At the optB88-vdW+U level, SrCrF6 in R-3m shows a calculated band gap of 0.0 eV.
At the PBEsol level, rubidium uranate in I4/mmm (remark: without LO-TO splitting) shows a highest zone-center phonon of 670 cm-1.
According to RPA@r²SCAN, BaHfP2 in R-3m has a formation energy of -1.2 eV/atom.
At the SevenNet-l3i5+D3(BJ) (machine-learned potential) level, TeP2O6F2 in P-3 (+2% biaxial strain in the (0001) plane) shows a volume of 15 Å³/atom.
At the r²SCAN level, Zr5Si4 in R-3m (+1.5% biaxial strain in the (0001) plane) (remark: doubtful) shows an energy relative to the unstrained cell of 2.899 meV/atom.
According to HSE12s, Nb4Ru2NiAl9 in P4mm has a density of states within about 0.4 eV of the Fermi level of 0.455 states/eV per atom.
At the r²SCAN level, Cs2GeCl5Br in I4mm (+1.5% uniaxial strain along [001]) shows an energy relative to the unstrained cell of 0.163 meV/atom and a uniaxial stress, positive in tension of 0.179 GPa.
According to MS-PBEl, PdBi2F12 in P-1 has a calculated band gap of 0.0 eV.
According to PBEsol, CrPt4AuP in P4/mmm (on the lattice of CrPt4CoP) has a mean distance to the nearest neighbour of 2.469 Å and a mean distance from the Au site to its 12 nearest neighbours of 2.729 Å.
According to MACE-MPA-0 (machine-learned potential), Ir3Co4Ni in P4mm has a volume of 12 Å³/atom.
As measured, ZnTe (P63mc) has a band gap of 2.3 eV (nanostructure, micro-photoluminescence of single nanowires at room temperature). As measured, unstrained ZnTe (zinc blende, F-43m) has a hole mass of 0.6 m_e (single value). According to HSE12s, wurtzite zinc telluride (+2% uniaxial strain along [11-20], other dimensions held) has a calculated smallest direct gap of 2.199 eV and a hole mass (harmonic mean over directions) of 0.333 m_e.
According to r²SCAN0, Cu4In2Al2S6TeSe in P1 (at 1.5 GPa) has a calculated smallest direct gap of 2.852 eV.
At the BLYP level, Fe5Si in P-62m (+1% biaxial strain in the (0001) plane, other dimensions held) (remark: doubtful) shows an energy relative to the unstrained cell of 2.298 meV/atom and a mean in-plane stress, positive in tension of 3.058 GPa.
At the r²SCAN+rVV10 level, Pt3CoGe4 in Pm shows a volume of 15 Å³/atom.
According to r²SCAN, HfGeO4 in Cm (remark: doubtful: two programs disagree under PBEsol) has a formation energy of -2.7 eV/atom.
At the TM level, NiPt3Te4 in Fmmm shows a volume of 25 Å³/atom.
At the SCAN level, A15 V3Rh (remark: doubtful) shows a density of states within about 0.2 eV of the Fermi level of 0.643 states/eV per atom.
At the rev-vdW-DF2 level, HfZrI4Cl2 in C2 (-2% biaxial strain in the (001) plane) (remark: doubtful) shows a density of states within about 0.2 eV of the Fermi level of 0.517 states/eV per atom.
According to PBEsol, Sc4Au3Zn in P4/mmm has a bulk modulus of 107 GPa.
According to TPSS, PdNi2AuIn2 in Cmmm has a calculated band gap of 0.0 eV.
At the HSEsol level, CoNiPt2 in P-1 shows a calculated band gap of 0.0 eV.
According to PET-OMat-S (machine-learned potential), Ca3Ag2In in P4/mmm has a shear modulus (Hill average) of 18.13 GPa, a Young's modulus (Hill average) of 46.47 GPa, an elastic constant C11 of 52.20 GPa, an elastic constant C12 of 22.46 GPa, an elastic constant C13 of 28.95 GPa and an elastic constant C33 of 54.90 GPa.
At the PBEsol level, ordered Sc2Te0.5Se2.5 in C2 (+3.6% uniaxial strain along [100]) shows a calculated band gap of 0.7 eV.
At the PBEsol level, SrAgIn in P-62m shows a density of states within about 0.2 eV of the Fermi level of 0.614 states/eV per atom, a shear modulus (Hill average) of 23.11 GPa, a Young's modulus (Hill average) of 59.26 GPa, an elastic constant C11 of 70.43 GPa, an elastic constant C12 of 28.22 GPa and an elastic constant C13 of 35.03 GPa.